| compound | space group | case | expt. | theory | remark | result |
|---|---|---|---|---|---|---|
| PdYbAs | No. 189 | P = 6 GPa | PdYbAs (hexagonal ZrNiAl-type, P-62m) at ambient pressure: a = 6.963, c = 3.917 Å (4 K, powder neutron diffraction) | DFT (r2SCAN) | doubtful: two programs disagree under PBEsol | cell parameter a 6.701 Å; unit-cell edge length c 4.129 Å; average nearest-neighbour interatomic distance 2.680 Å |
| Ga2ZnY9 | No. 65 | - | - | DFT (PBEsol) | - | cell parameter a 4.949 Å; lattice constant b 14.86 Å; unit-cell edge length c 8.698 Å; mass density 5.218 g cm⁻³; average nearest-neighbour interatomic distance 3.155 Å |
| Au3Cu | Pm-3m | - | a = 3.985 Å (cP4) | DFT (r2SCAN) | - | cell parameter a 4.013 Å; mass density 16.81 g cm⁻³; average nearest-neighbour interatomic distance 2.838 Å; shortest center-to-vertex distance in the Cu coordination polyhedron 2.838 Å; d_max from Cu to its first coordination shell 2.838 Å |
| ordered Sb3Te0.5Se1.5 | No. 6 | +3.6% (100) biaxial strain | - | DFT (r2SCAN) | - | cell parameter a 7.122 Å; lattice constant b 4.328 Å; unit-cell edge length c 10.70 Å; mass density 5.837 g cm⁻³; average nearest-neighbour interatomic distance 2.886 Å; shortest center-to-vertex distance in the Se coordination polyhedron 2.783 Å |
| TiZrN2 | C2/m | -0.8% uniaxial strain along [010] | - | DFT (r2SCAN) | - | cell parameter a 13.71 Å; lattice constant b 3.100 Å; unit-cell edge length c 6.269 Å; mass density 6.419 g cm⁻³; average nearest-neighbour interatomic distance 2.166 Å; shortest center-to-vertex distance in the Zr coordination polyhedron 2.222 Å |
| defect chalcopyrite In2HgTe4 | - | - | a = 6.186, c = 12.37 Å (defect chalcopyrite (uncertain), 298 K), density 6.3 g/cm³ (defect chalcopyrite, structure assignment uncertain) | DFT (PBEsol) | - | cell parameter a 6.236 Å; unit-cell edge length c 12.40 Å; mass density 6.476 g cm⁻³; average nearest-neighbour interatomic distance 2.812 Å |
| TiSTe | No. 166 | - | - | rev-vdW-DF2 | - | cell parameter a 3.561 Å; unit-cell edge length c 38.12 Å; mass density 4.938 g cm⁻³; average nearest-neighbour interatomic distance 2.532 Å |
| SnPbTe2 | No. 25 | - | - | hybrid DFT (HSE06) | - | cell parameter a 4.543 Å; lattice constant b 6.434 Å; unit-cell edge length c 13.75 Å; mass density 7.203 g cm⁻³; average nearest-neighbour interatomic distance 3.134 Å |
| Fe3Si2 | No. 166 | -2.25% (0001) biaxial strain | - | DFT (PBEsol) | - | cell parameter a 4.725 Å; unit-cell edge length c 18.19 Å; mass density 6.339 g cm⁻³; average nearest-neighbour interatomic distance 2.349 Å; shortest center-to-vertex distance in the Si coordination polyhedron 2.356 Å; d_max from Si to its first coordination shell 2.445 Å |
| hexagonal ZrO | P-62m | +1.5% biaxial strain in the (0001) plane | - | DFT (r2SCAN) | - | cell parameter a 5.366 Å; unit-cell edge length c 3.160 Å; mass density 6.780 g cm⁻³; average nearest-neighbour interatomic distance 2.200 Å; shortest center-to-vertex distance in the O coordination polyhedron 2.164 Å; d_max from O to its first coordination shell 2.272 Å |
| HfK2HF5 | No. 38 | - | - | hybrid DFT (HSE06) | - | cell parameter a 3.365 Å; lattice constant b 11.18 Å; unit-cell edge length c 6.477 Å; mass density 4.806 g cm⁻³; average nearest-neighbour interatomic distance 2.219 Å; d_max from F to its first coordination shell 2.607 Å |
| Zr2TiS2Se4 | No. 156 | P = 0.5 GPa | - | r²SCAN+rVV10 | - | cell parameter a 3.667 Å; unit-cell edge length c 17.89 Å; mass density 4.863 g cm⁻³; average nearest-neighbour interatomic distance 2.587 Å; average of the 6 shortest interatomic distances from the Zr site 2.640 Å |